Simulation summary

formula; space group; system; method; remark; result; lab value
chalcopyrite LiInTe2; -; (110)-plane biaxial strain: +0.8%; PBEsol+D3(BJ); -; "strain energy 0.456 meV/atom; avg. in-plane stress (+ = tension) 0.376 GPa"; -
MoPt2-type VPt2; Immm; -; HSEsol; -; calculated band-gap energy 0.00 eV; -
B2NP; P-4m2; (110)-plane biaxial strain: +3%; PBEsol; -; "strain energy 24.53 meV/atom; avg. in-plane stress (+ = tension) 14.79 GPa"; -
TiSn2Se6; C2/m; (001)-plane biaxial strain: -1%; r2SCAN+rVV10; -; d_max from Sn to its first coordination shell 2.753 Å; -
InAl4P4As; R3m; -1% uniaxial strain along [1-100]; TASK; -; calculated direct gap Eg,dir 3.274 eV; -
Cs6B2AsP3; P1; -; MACE-MPA-0 (machine-learned potential); without LO-TO splitting; highest phonon wavenumber at q = 0 (without LO–TO splitting) 1095 1/cm; -
Pd2AuZn3; P4/mmm; -; PET-MAD-S 1.6 (machine-learned potential); -; lowest q = 0 optical phonon frequency ν_opt (minus sign if imaginary) 57.36 1/cm; -
KYSSe; R3m; -; TPSS; -; electron effective mass m* 0.57 m_e; -
Sc3InO; Pm-3m; -; HISS+SOC; -; calculated band-gap energy 0.00 eV; -
GaN; -; (11-20)-plane biaxial strain: +3%; LDA; -; average volume per atom 11.7 Å³ per atom; unstrained GaN (P63mc): volume 11.52 Å³/atom (diffraction)
HfRhNiSn; F-43m; -; RPA@r2SCAN; doubtful: it includes the strain energy of another functional's geometry; formation energy per atom -0.64 eV/atom; -
Sr2ScLaIr; P4/mmm; -; PET-MAD-S 1.6 (machine-learned potential); -; compression modulus 34 GPa; -